| formula | space group | system | expt. | functional | remark | result |
|---|---|---|---|---|---|---|
| Cu₃Mg₃P₄ | P4̄3m | at the lattice parameters of Mg₃Cu₃As₄ | - | DFT (PBE) | - | DOS within ~0.2 eV of EF 0.596 states/eV per atom |
| MoW₂Nb | Imm2 | - | - | DFT-LDA | - | DOS within ~0.2 eV of EF 0.432 states/eV per atom |
| PtSi | P63mc | - | - | DFT (PBEsol) | - | DOS within ~0.2 eV of EF 0.318 states/eV per atom; average vF 9.364 10⁵ m/s; total energy with respect to the Pnma structure 377.1 meV per atom |
| SnRu₂CaO₆ | R32 | - | - | revTPSS | - | DOS within ~0.2 eV of EF 0.526 states/eV per atom; spin polarisation near the Fermi level -53.67 %; max. atomic spin moment ms 0.949 Bohr magnetons |
| ordered In₀.₇₅Ga₀.₂₅Se | Cmmm | under uniaxial strain of +3% in the [001] direction | - | r2SCAN meta-GGA | - | DOS within ~0.2 eV of EF 0.356 states/eV per atom; stress along the uniaxial loading direction (positive for tension) 1.227 GPa |
| SrMgVO4 | I4mm | at 5 GPa | - | DFT (PBE) | - | DOS within ~0.2 eV of EF 0.315 states/eV per atom; spin polarisation near the Fermi level 83.40 %; max. atomic spin moment ms 0.599 Bohr magnetons |
| Zr4CN3 | Cmmm | +1% uniaxial strain along [001] | - | SCAN | - | DOS within ~0.2 eV of EF 0.278 states/eV per atom |
| MoZrS₅ | I4mm | P = 6 GPa | - | DFT (PBEsol) | - | DOS within ~0.2 eV of EF 0.453 states/eV per atom |
| AlInPt | F4̄3m | +3.6% biaxial strain parallel to (001), zero out-of-plane strain | - | DFT-LDA | - | DOS within ~0.2 eV of EF 0.397 states/eV per atom; average vF 10.55 10⁵ m/s; strain energy 40.31 meV per atom; average of the two in-plane principal stresses (tension taken as positive) 8.449 GPa |
| kagome FeGe | - | - | ordered moment 1.5 μB (B35-type hexagonal kagome (CoSn type), single crystal, for Fe, neutron scattering) | r2SCAN meta-GGA | - | DOS within ~0.2 eV of EF 0.554 states/eV per atom; spin polarisation near the Fermi level -7.00 %; max. atomic spin moment ms 2.132 Bohr magnetons |
| TaC | R3m | - | - | DFT-LDA | - | DOS within ~0.2 eV of EF 0.449 states/eV per atom |
| NiCu₃ | I4/mmm | under uniaxial strain of -2% in the [100] direction | - | DFT (PBEsol) | doubtful: the average over energy may be far from the value at the Fermi level itself, and can even change the other way | DOS within ~0.2 eV of EF 0.467 states/eV per atom |
| NiCo₂Fe₂ | C2/m | - | - | r2SCAN meta-GGA | - | DOS within ~0.2 eV of EF 0.654 states/eV per atom; spin polarisation near the Fermi level -59.66 %; max. atomic spin moment ms 2.871 Bohr magnetons |
| LaMn2Ge2 | I4/mmm | -1.5% biaxial strain in the (001) plane | unstrained LaMn2Ge2 (ThCr2Si2-type tetragonal, I4/mmm): ordered moment 3.13 μB (for Mn, 28 K, powder neutron diffraction) | DFT (PBE) | - | DOS within ~0.2 eV of EF 0.664 states/eV per atom; spin polarisation near the Fermi level -27.32 %; max. atomic spin moment ms 2.145 Bohr magnetons; strain energy 4.804 meV per atom; average of the two in-plane principal stresses (tension taken as positive) -2.658 GPa |
| Bi₂Hg₂Ca | P3̄m1 | - | - | DFT (PBEsol) | - | DOS within ~0.2 eV of EF 0.315 states/eV per atom |
| SnIn₂CuAu₄ | Pmm2 | P = 12 GPa | - | r2SCAN meta-GGA | - | DOS within ~0.2 eV of EF 0.304 states/eV per atom |